Calculated properties

La$_{2}$NiGa (Amm2) was studied in OFR2, where its atomic volume equals 24.2 Å3/atom.

RbVOBr$_{2}$Cl$_{2}$ (C2) was studied in r²SCAN (remark: doubtful), where its total (electronic + ionic) dielectric constant equals 6.2.

In$_{2}$MnZnF$_{6}$ (Fm$\bar{3}$m) (biaxially strained by +1% in the (110) plane) was studied in r²SCAN+rVV10, where its largest on-site spin moment equals 4.418 μB, its strain energy per atom equals 0.889 meV atom⁻¹ and its mean in-plane stress σ$_{∥}$ (positive = tensile) equals 0.989 GPa.

MoSe2 (R-3m) was studied in HSE12s, where its computed E$_{gap}$ equals 0.00 eV. In experiments on MoSe2 (P63/mmc), the band gap is 1.1 eV (indirect).

Within GGA-PBEsol, CdBe5S5Se (P3m1) is found to have a θ$_{D}$ from elastic constants of 490.7 K.

Within r²SCAN, Hf$_{2}$ZrSe$_{6}$ (Cm) is found to have a ρ of 6.598 g/cm3, a mean nearest-neighbour distance of 2.645 Å, a lattice constant a of 19.70 Å, a length of lattice vector b of 3.814 Å, a length of lattice vector c of 6.176 Å and an angle β between the conventional lattice vectors a and c of 90.69 °.

Co$_{2}$PtNi (I4/mmm) was studied in HISS, where its computed E$_{gap}$ equals 0.00 eV.

RbKZn$_{2}$F$_{6}$ (Fm$\bar{3}$m) was studied in HLE17 (remark: doubtful), where its hole eff. mass (directional harmonic avg.) equals 1.341 m_e.

Within AM05, KAgMgS$_{2}$ (P2/c) is found to have a formation energy from the elements of -0.92 eV/atom.

Within TPSS, Sc$_{2}$NbZn (P4/mmm) (biaxially strained by -1.2% in the (100) plane) is found to have an electronic density of states near the Fermi level (within about 0.2 eV) of 0.862 states/eV per atom and a mean Fermi velocity ⟨v$_{F}$⟩ of 3.041 10⁵ m/s.

rhodium metal (Rh) (P6$_{3}$/mmc) (biaxially strained by -2% in the (0001) plane) was studied in HSE, where its computed E$_{gap}$ equals 0.00 eV. Experimentally, unstrained Rh (phase not stated) has a band gap of 0 eV (a metal, no gap).

CaAg3Ga (I4mm) was studied in r²SCAN+SOC, where its formation energy from the elements equals -0.21 eV/atom.

Ta$_{2}$W$_{5}$ (R$\bar{3}$m) was studied in OFR2, where its atomic volume equals 16.2 Å3/atom.

Within HSE, Co$_{4}$NiPd$_{3}$Si$_{4}$ (I$\bar{4}$2m) (keeping the Pt$_{4}$NiPd$_{3}$Si$_{4}$ lattice) is found to have an electronic density of states near the Fermi level (within about 0.4 eV) of 0.223 states/eV per atom, a near-E$_{F}$ spin polarization of 35.34 % and a largest on-site spin moment of 1.794 μB.

wurtzite magnesium selenide (biaxially strained by -1.5% in the (10$\bar{1}$0) plane) was studied in BLYP (remark: without LO-TO splitting), where its highest optical phonon frequency at Γ equals 290 1/cm.

Zr2TaC2 (C2/c) was studied in GGA-PBEsol, where its atomic volume equals 14.4 Å3/atom.

In$_{2}$Al$_{4}$P$_{5}$As (P3m1) (keeping the Ga$_{2}$Al$_{4}$P$_{5}$As lattice) was studied in DFT-LDA, where its computed E$_{gap}$ equals 0.87 eV.

Within PET-OMAD-S (machine-learned potential), TaNb4 (I4/mmm) is found to have a c$_{44}$ of 16.31 GPa, a ν (Hill average) of 0.433, an aggregate compressional wave velocity V$_{P}$ of 4.164 km s⁻¹, a transverse sound velocity v$_{t}$ of the polycrystalline aggregate of 1.432 km s⁻¹ and a θ$_{D}$ from elastic constants of 186.5 K. As measured, Nb0.8Ta0.2 (alloy, Im-3m) has a Debye temperature of 257 K (calorimetric, low-temperature specific heat).

Within HSE, hcp Al (P63/mmc) (remark: doubtful: the k-mesh, or the interpolation on it, may be too coarse) is found to have an electronic density of states near the Fermi level (within about 0.2 eV) of 0.372 states/eV per atom.

Within r²SCAN, cesium hexachloroantimonate (CsSbCl$_{6}$) (R$\bar{3}$) (biaxially strained by +1.2% in the (0001) plane) is found to have a lattice constant a of 9.856 Å, a length of lattice vector c of 8.963 Å, a ρ of 3.087 g/cm3, a mean nearest-neighbour distance of 2.553 Å, a shortest Cl–X distance (X in the first shell) of 2.396 Å and a longest center-to-vertex distance in the Cl coordination polyhedron of 2.396 Å.

CuZnAs (P6$_{3}$mc) (+2.4% equibiaxial strain in (11$\bar{2}$0), other strain components zero) was studied in r²SCAN, where its computed E$_{gap}$ equals 0.00 eV.

MgCaScIn (F-43m) was studied in r²SCAN, where its atomic volume equals 25.3 Å3/atom.

Within r²SCAN+SOC, Cu3Au-type VPt$_{3}$ is found to have a magnetic moment per atom of 0.34 μB/atom. Experimentally, it has a saturation moment per atom of 0.025 μB (4.2 K, high-field magnetization to 150 kOe).

Within DFT-LDA, CdAlInO4 (Imma) (remark: doubtful) is found to have a hole eff. mass (directional harmonic avg.) of 1.419 m_e.